crystal & space group & system & measured & functional & remark & result \\
\hline
D022-Mn3Ga & I4/mmm & - & density 7184 kg/m³, or 7.184 g/cm³ (tetragonal, 300 K, from X-ray cell) & DFT-PBE & - & density 7.70 g/cm³; energy above competing phases -15 meV/atom; cohesive energy 3.66 eV/atom; states at Fermi level 0.76 per eV per atom \\
SnMo2F8 & Cm & - & - & r2SCAN+U & - & computed band gap 4.1 eV \\
KPdZr$_2$Te$_6$ & R$\bar{3}$ & - & - & r2SCAN+rVV10 & the magnetic order is undecided & largest atomic moment 0.30 μB; magnetisation 0.03 T; size of the spin polarisation at Fermi level 66 %; lead of parallel spins over the best other order -0.2 meV per magnetic atom \\
LaF3 & P63/mmc & - & LaF3 (P-3c1): density 5.936 g/cm³ & optB86b-vdW & - & density 5.93 g/cm³; energy above competing phases 21 meV/atom \\
CoPd$_2$Te$_2$ & Ibam & - & - & DFT-r2SCAN & - & formation energy -0.2 eV/atom \\
Zr$_3$Si$_6$C$_6$N$_4$ & P$\bar{3}$m1 & - & - & DFT-PBE & - & magnetic moment 0.0 μB/atom \\
LaNi$_2$SbO$_6$ & P6$_3$/m & - & - & r2SCAN+rVV10 & - & formation energy -2.0 eV/atom \\
MnMoCl$_6$ & R$\bar{3}$ & - & - & r2SCAN+U+rVV10 & - & density 3.35 g/cm³; energy above competing phases 36 meV/atom \\
K3SeF & Pm-3m & - & - & DFT-r2SCAN & - & magnetic moment 0.0 μB/atom \\
Li6ZnON2 & R-3m & - & - & DFT-HSE06 & - & computed band gap 2.4 eV \\
GaPO$_4$ & C2 & gap: HSE06, wavelength: 589, thickness: 500 & GaPO4 (P3121): electronic permittivity 2.57 (optical) & r2SCAN with independent particles and HSE06's gap & - & electronic permittivity by independent particles 2.15 \\
Cu$_2$Mn$_3$O$_8$ & C2/m & - & - & DFT-PBE & - & largest atomic moment 2.39 μB; magnetisation 0.61 T; size of the spin polarisation at Fermi level 100 %; lead of parallel spins over the best other order 12 meV per magnetic atom \\
KAgPdI$_6$ & P$\bar{3}$1c & - & - & r2SCAN+rVV10 & - & formation energy -0.4 eV/atom \\
KAgS & P4/nmm & - & - & DFT-r2SCAN & - & formation energy -0.8 eV/atom \\
rock-salt YbO & - & - & - & DFT-PBE & - & density 11.23 g/cm³; cohesive energy 5.24 eV/atom; states at Fermi level 0.59 per eV per atom \\
CsFeO$_2$ & Fd$\bar{3}$m & transition: Néel & - & r2SCAN+U fit to orders, Monte Carlo & - & Néel temperature by the fit to orders 946 K \\
BaCrSe$_3$ & P$\bar{1}$ & - & - & r2SCAN+rVV10 & - & largest atomic moment 2.87 μB; magnetisation 0.00 T; lead of parallel spins over the best other order -1 meV per magnetic atom \\
LiAlSiO$_4$ & Pc & - & - & DFT-PBE & - & magnetic moment 0.0 μB/atom \\
KMn$_2$O(BO$_3$) & C2 & - & - & r2SCAN+U & - & largest altermagnetic splitting 0.10 eV; mean altermagnetic splitting 0.023 eV; lead of the best altermagnetic order over the best other 4.4 meV per magnetic atom \\
K4CuO4 & I4/m & - & - & DFT-r2SCAN & - & formation energy -1.1 eV/atom \\
K$_4$PdSn$_4$ & C2/c & - & - & DFT-r2SCAN & - & magnetic moment 0.0 μB/atom \\
SrCaMn2O6 & P312 & - & - & r2SCAN+U & - & largest atomic moment 2.58 μB; magnetisation 0.00 T; lead of parallel spins over the best other order -88 meV per magnetic atom \\
LiFePO$_5$ & C2/m & - & - & r2SCAN+U & - & density 1.96 g/cm³; energy above competing phases 277 meV/atom \\
Li$_8$CuO$_4$(O$_2$)$_3$ & P4/mmm & - & - & DFT-PBE & - & formation energy -1.1 eV/atom \\